Simulation summary

[LDA] MgSe (P4₂/mnm): calculated electronic band gap = 2.37 eV [experiment: MgSe (zincblende, F-43m): band gap 4.0 eV]
[r2SCAN+rVV10] SnPbO2 (Pm), 3 + 3 superlattice: calculated electronic band gap = 1.85 eV
[PBEsol+DMFT] RuCo (Pmma): calculated electronic band gap = 0.00 eV
[HSE] AlGaSe₃ (Pmm2), 1 + 1 superlattice: calculated electronic band gap = 1.87 eV
[HSE] full-Heusler Co₂FeAl: calculated electronic band gap = 0.00 eV
[HSE] CuIrAl₁₀ (Pmmm), 1 + 1 superlattice: calculated electronic band gap = 0.00 eV
[HSE] cubic LaAlO3 (Pm-3m): calculated electronic band gap = 4.90 eV [experiment: LaAlO3 (perovskite): band gap 5.6 eV (d-state bandgap)]
[LDA] LiCuAl₂Se₂S₂ (C2), 1 + 1 superlattice: calculated electronic band gap = 1.96 eV
[r²SCAN] beta-Sn: calculated electronic band gap = 0.00 eV [experiment: band gap 0 eV (a metal, no gap)]
[evGW0@PBEsol] B1 SrO: calculated electronic band gap = 5.31 eV [experiment: band gap 5.77 eV]
[AM05] Pt₂B (P6₃/mmc): calculated electronic band gap = 0.00 eV
[HSE06+D3] Al2SeSCl2 (Pm): calculated electronic band gap = 4.74 eV
[HSE] Hg₄SrBi₂ (R3̄m): calculated electronic band gap = 0.00 eV
[sX-LDA] Al₂SbAs (Cmmm), 1 + 1 superlattice: calculated electronic band gap = 1.24 eV
[DD-r2SCANH] BiNbO₄ (P2/c): calculated electronic band gap = 3.57 eV [experiment: BiNbO4 (phase not stated): band gap 3.5 eV]
[GGA-PBEsol] Cd2SeS (P3m1), 3 + 3 superlattice: calculated electronic band gap = 0.58 eV
[AM05] V₃Mo₃RhGa (R3), 1 + 1 superlattice: calculated electronic band gap = 0.00 eV
[HSE] Hf2O (P-3m1): calculated electronic band gap = 0.00 eV
[GGA-PBEsol] UCuSn (P6₃/mmc): calculated electronic band gap = 0.00 eV [experiment: band gap 0 eV (CaIn2 type, a metal, no gap)]
[GGA-PBEsol] FeCo₂Ni₂ (P4/n), 2 + 2 superlattice: calculated electronic band gap = 0.00 eV
[HISS] Sc3Ru2Co (Cmmm): calculated electronic band gap = 0.00 eV
[r²SCAN] Sc₆SiGeS₄ (Pmmm), 1 + 1 superlattice: calculated electronic band gap = 0.00 eV
[HSE] Mg₂ScN (R3̄m): calculated electronic band gap = 0.00 eV
[HSE] BaSrO₂ (P3̄m1), 2 + 2 superlattice: calculated electronic band gap = 4.04 eV
[LDA] AuCu₂ (Cmcm): calculated electronic band gap = 0.00 eV
[GGA-PBEsol] ZnCd₅SeSTe₄ (P3m1), 1 + 1 superlattice: calculated electronic band gap = 0.23 eV
[MGGAC] Rb₂MnBr₂Cl₂ (Cmm2), 2 + 2 superlattice (remark: not the ground state): calculated electronic band gap = 2.74 eV
[HSE] NbIrSi (Pnma): calculated electronic band gap = 0.00 eV
[GW (G0W0@r2SCAN)] B1 PbS: calculated electronic band gap = 0.80 eV [experiment: band gap 0.41 eV (direct)]
[HSEsol] CuNiO2 (P-4m2), 2 + 2 superlattice: calculated electronic band gap = 0.00 eV [experiment: CuNiO2 (phase not stated): band gap 2.4 eV (sol-gel film, grain size 115 nm)]
[HSE] Ca₂Mg₄Se₃S₃ (P2/c), 2 + 2 superlattice: calculated electronic band gap = 3.40 eV
[HSE] Nb4Se3S3 (Pm), 1 + 1 superlattice: calculated electronic band gap = 0.00 eV